Calculations on the neutral N vacancy (V(N)) (next to 1 Ge and 2 Hf) in Hf3Ge3N8 in R3, No. 146 (28-atom simulation cell, with respect to the elemental phases) with DFT (PBE) (remark: doubtful: it includes the strain energy of another functional's geometry) yield a ΔE_f of 2.40 eV. With PBE+D3(BJ), we obtain for a sheet of Hf3SSe5 in Cm (1 layer) a computed E_g^dir of 0.749 eV. With DFT (r2SCAN), we obtain for NbSn2S4Se2 in Cm a D(E) averaged from about 0.2 eV below to about 0.2 eV above E_F of 0.219 states/eV per atom. With WC, we obtain for K3NaTeSeO6 in P3, No. 143 a ΔE_mix vs. P-3 K3NaTe2O6 and P-3 K3NaSe2O6 of 1.855 meV atom⁻¹. With DFT (PBEsol), we obtain for an atomically thin sheet of WMoS2Te2 (+2.4% in-plane biaxial strain) an ionization potential (IP) of 5.21 eV. In the lab, Cu2MnSn (Heusler, Fm-3m) shows an ordered moment of 4.1 μB (for Mn). With DFT (PBE), we obtain for Cu2MnSn in Ama2, No. 40 (remark: not the ground state) a D(E) averaged from about 0.2 eV below to about 0.2 eV above E_F of 0.680 states/eV per atom, a DOS spin polarization near E_F of -33.47 % and a largest single-site spin moment (m_max) of 2.889 μ_B. Calculations on Si3GeCSn in P1, No. 1 with PET-OMat-S (machine-learned potential) yield a compression modulus of 90 GPa. With DFT (PBE), we obtain for Li4SSe in R-3m, No. 166 (remark: without LO-TO splitting) a highest phonon wavenumber at q = 0 (without LO–TO splitting) of 401 cm⁻¹. With PBE+D3(BJ), we obtain for an atomically thin sheet of NbSSe in P-3m1, No. 164 (1 ML) (remark: doubtful) a work function Φ of 5.82 eV. Calculations on a thin film exposing the (0001) face of TaGe2 (≈9 Å thick, Ge → As substitution at the outermost Ge sites) with DFT (PBEsol) yield a mean distance to the closest neighbouring atom of 2.637 Å, a distance between the outermost atomic planes of 7.123 Å and a nearest-neighbor distance between a substituted site and the rest of the film of 2.745 Å. Experiment gives WB (I41/amd) a volume of 10.27 Å³/atom (diffraction). With PET-OMat-S (machine-learned potential), we obtain for α-WB in I41/amd, No. 141 an atomic volume of 10.5 A^3/atom. In the lab, TaNi3 (Pmmn) shows a volume of 12.34 Å³/atom (diffraction). With EAM (force field), we obtain for D0a TaNi3 an atomic volume of 11.9 A^3/atom. Calculations on Al3In3P5As in P1, No. 1 with PBE+D3(BJ) yield a reciprocal of the direction-averaged inverse hole effective mass of 0.301 m₀. Experimentally, undoped ZnS (β (cubic)) has a band gap of 3.6 eV (direct). With DFT (PBE), we obtain for a neutral S vacancy (site 4 of 5) in ZnS in Cm (30-atom cell) a computed largest spacing between adjacent energy levels near the Fermi level of 2.010 eV and a computed HOMO-LUMO gap of 2.010 eV. When W (Im-3m) is measured, the mean surface energy is 2.8 J/m² (solid-vapor surface). With PET-OMAD-S (machine-learned potential), we obtain for a (311) slab of bcc W (slab thickness = 3.8 Å) a surface formation energy of 3.79 J/m². With PBEsol+D3(BJ), we obtain for AlInGa4As6 in Cm, No. 8 (remark: doubtful: it includes the strain energy of another functional's geometry) a ΔE_f of -0.25 eV/atom. With MACE-MPA-0 (machine-learned potential), we obtain for the neutral C vacancy (V(C)) (site 3 of 3) in NaLiC2 in C2, No. 5 (24-atom simulation cell, with respect to the elemental phases) a ΔE_f of 3.12 eV. In the lab, PbO (P4/nmm) shows a = 3.974, c = 5.022 Å (295 K, diffraction) and a density of 9.14 g/cm³ (litharge, printed as specific gravity). Calculations on PbO in P4/nmm with rVV10 yield a unit-cell parameter a of 4.081 Å, a c-axis length of 4.991 Å, a volumetric mass density of 8.917 g/cm3, a mean distance to the closest neighbouring atom of 2.364 Å and an average spacing between neighboring layers of 4.991 Å. Calculations on a (100) slab of NbW2Si6 in C2/m, No. 12 (slab thickness = 12.0 Å) with DFT (PBE) yield a computed energy gap of 0.00 eV. Calculations on the (010) surface of Cd2HgSTe2 in Imm2 (6.7 Å film) with DFT (PBEsol) yield an ionization potential (IP) of 5.15 eV. With DFT (PBE), we obtain for Zr substituting for Ta (Zr(Ta)) (3-fold site) in TaNbN2 in P-6, No. 174 (1/9 substitution) an energy of substitution of -0.75 eV. With DFT (LDA), we obtain for the (110) surface of Ni2MnFe in P4/mmm (3.7 Å film) a work function Φ of 4.53 eV. Calculations on Zn substituting for Ga (Zn(Ga)) in Pt6GaBi in P4/mmm, No. 123 (1/4 substitution) with DFT (PBE) yield a unit-cell parameter a of 4.065 Å, a c-axis length of 8.056 Å, an average distance from the impurity site to the 12 nearest atoms of 2.797 Å and a relative change in mean atomic volume of -0.253 %. Calculations on a neutral Li interstitial in NaOH in Pbcm (24-atom cell) with DFT (PBEsol) yield a maximum atomic displacement in the host lattice of 1.415 Å.